| Crystal | Symmetry | System | Method | Remark | V/N [Å^3/atom] | experimental value |
|---|---|---|---|---|---|---|
| RbKMg2F6 | P4/mmm | - | PBEsol | - | 13.1 | - |
| HgPbSe2 | P3m1 | - | PBEsol | - | 33.3 | - |
| tetragonal ordered LiTa0.5Nb0.5O3 | P4/m, #83 | at p = 1.5 GPa | PBE | - | 11.5 | - |
| orthorhombic Ag2CuSn | Pmm2, #25 | (001) biaxial strain, ε = +0.8% | PBEsol | - | 16.9 | - |
| Nb2P5 | Pnma | -0.5% biaxial strain in the (001) plane | SevenNet-0 (machine-learned potential) | - | 16.0 | - |
| Na3LiV2O7 | C2221 | - | PBE+U | - | 13.9 | - |
| trigonal ordered Ge0.5SiSn0.5C | P3m1, #156 | - | LDA | - | 15.0 | - |
| tetragonal NaYAsBr | P4/mmm, #123 | (001) biaxial strain, ε = -3% | PBEsol | - | 23.2 | - |
| tetragonal ordered Sr0.5Ca0.5TaO3 | P4/mmm, #123 | - | vdW-DF-cx | - | 12.9 | - |
| orthorhombic CaIrO3 (calcium iridate) | Cmcm, #63 | (001) biaxial strain, ε = +1% | PBE | - | 11.8 | unstrained CaIrO3 (Cmcm): volume 11.29 Å³/atom (2 K, diffraction) |
| Ruddlesden-Popper Sr2ZrO4 | I4/mmm, #139 | - | rigid-ion Morse (force field) | - | 15.8 | - |
| PbSrFeBiO6 | F-43m | - | CHGNet 0.3.0 (machine-learned potential) | not the ground state | 14.0 | - |
| In2Ga2AsPSb2 | Pm | - | PBE | - | 29.0 | - |
| Cd2Zn6S7Se | P3m1 | +1.6% biaxial strain in the (0001) plane | PBEsol | - | 21.3 | - |
| rock salt manganese sulfide | - | - | SevenNet-0 (machine-learned potential) | not the ground state | 16.8 | volume 17.82 Å³/atom (diffraction) |
| HfZr5N6 | P2/m | - | PET-OMat-S (machine-learned potential) | - | 12.1 | - |
| tetragonal In2AlP3 | I-4m2, #119 | - | GFN1-xTB (tight binding) | - | 24.6 | - |
| hexagonal MoN (molybdenum mononitride) | P6_3mc, #186 | - | PBE | - | 11.9 | - |
| rhombohedral B2AlN3 | R3, #146 | - | PET-OMat-S+D3(BJ) (machine-learned potential) | - | 7.4 | - |
| Ga3V2As3 | R32 | - | PET-OMat-S (machine-learned potential) | - | 16.9 | - |
| tetragonal Ga2Ir | P4/mmm, #123 | - | LDA | - | 16.9 | Ga2Ir (Cmcm): volume 15.32 Å³/atom (diffraction) |
| phenacite-type germanium nitride | - | (0001) biaxial strain, ε = -1% | PBE | - | 12.7 | - |
| NiMo | P-6m2 | - | r²SCAN+rVV10 | - | 13.1 | - |
| CrAl3O6 | R3 | - | PET-OMat-S (machine-learned potential) | - | 9.1 | - |